{"compound": "Rh5Zn4Si (101) surface", "space_group": "P4/mmm, no. 123", "system": "11.6 Å thin film", "method": "HISS", "calculated E_g [eV]": 0.0}
{"compound": "Fe", "space_group": "P6/mmm, no. 191", "method": "MGGAC", "mean density of states in a window of roughly ±0.4 eV centred on E_F [states/eV per atom]": 0.774, "spin polarization near E_F [%]": -65.80, "maximum spin magnetic moment on a single atom [μB]": 2.709, "expt.": "Fe (γ, Fm-3m): ordered moment 0.7 μB (for Fe, neutron diffraction)"}
{"compound": "GeS2", "space_group": "Fdd2", "system": "(100) surface, 11.9 Å film", "method": "DFT-r2SCAN", "remark": "doubtful: the cells may differ in a second way, such as a distortion that only some of them made, so their differences needn't come from the stated change", "surface energy per unit area [J/m^2]": 0.4}
{"compound": "KAsF6", "space_group": "C2/m, no. 12", "method": "DFT-PBEsol", "average volume per atom [Å³ per atom]": 16, "expt.": "KAsF6 (R-3): volume 14.17 Å³/atom (291 K, diffraction)"}